Simulation summary

Within r2SCAN, Cr₇Ge in Pm3̄ is found to have a V/N of 11.6 A^3/atom. Within r2SCAN+rVV10, WTiTe₄ in Cmm2 is found to have a V/N of 27.0 A^3/atom. Within PBEsol, Cd₂Mg₂SSe₃ in P3m1 is found to have a V/N of 26.3 A^3/atom. BaSrMg₂Si₂ in P4mm (-2.4% uniaxial deformation along [100]) was studied in r2SCAN, where its V/N equals 26.8 A^3/atom. Within PBEsol, Zr2PtNiSi4 in Pm (-1.5% biaxial strain in the (100) plane) is found to have a V/N of 15.3 A^3/atom. Within r2SCAN, Pd₃Au₂In₂ in C2/m is found to have a V/N of 17.2 A^3/atom. Pt₃AuZn₄ in P4/mmm (+1% uniaxial deformation along [100]) was studied in PBEsol, where its V/N equals 14.4 A^3/atom. MgZn₂Se₃ in P3̄m1 was studied in r2SCAN, where its V/N equals 19.4 A^3/atom. VCo₂Si₃ in R3m was studied in SevenNet-0 (machine-learned potential), where its V/N equals 13.3 A^3/atom. Experiment gives CaSi2O5 (C2/c) a volume of 10.00 Å³/atom (diffraction). Within SevenNet-l3i5 (machine-learned potential), titanite-type CaSi₂O₅ is found to have a V/N of 10.4 A^3/atom. Sc₂TiNbGe₂ in P4̄m2 (under biaxial strain of -3% in the (001) plane) was studied in PBEsol, where its V/N equals 17.4 A^3/atom. Y₆Ga₂O in Fm3̄m was studied in MACE-MPA-0 (machine-learned potential), where its V/N equals 24.1 A^3/atom. MnFeNi₄Ga₂ in P4/mmm was studied in PBEsol, where its V/N equals 11.4 A^3/atom. AgCd5 in I4/mcm was studied in HSEsol, where its V/N equals 21.3 A^3/atom. Within HSE06, strontium fluorosilicate (SrSiF₆) in R3̄ is found to have a V/N of 16.1 A^3/atom. Ba2ScBiN6 in P4/mmm (+0.8% uniaxial strain along [110]) was studied in r2SCAN+SOC, where its V/N equals 16.2 A^3/atom. Li₂YLuS₄ in I4̄m2 was studied in r2SCAN, where its V/N equals 20.0 A^3/atom. AcMnTeO₆ in P3̄1m was studied in r2SCAN (remark: not the ground state), where its V/N equals 14.4 A^3/atom. Within PET-MAD-S 1.6 (machine-learned potential), PbSr2RhO5 in Immm is found to have a V/N of 14.7 A^3/atom. Experimentally, CaC2 (P-1) at ambient pressure has a volume of 16.32 Å³/atom (diffraction). Within PBEsol, calcium acetylide (CaC₂) in I4/mmm (at a pressure of 6 GPa) is found to have a V/N of 14.2 A^3/atom. Within optB86b-vdW, TaIrCu₄ in F4̄3m is found to have a V/N of 12.7 A^3/atom. SnGe₂Te₃ in P2₁/m was studied in rev-vdW-DF2, where its V/N equals 30.0 A^3/atom. Experimentally, K5AuP2 (P63/mmc) has a volume of 32.18 Å³/atom (diffraction). Within MACE-MPA-0 (machine-learned potential), K₅AuP₂ in R3̄m is found to have a V/N of 30.1 A^3/atom. Cu₂Ga₄S₆IBr in P1 (at a pressure of 4.5 GPa) was studied in PBEsol, where its V/N equals 20.2 A^3/atom.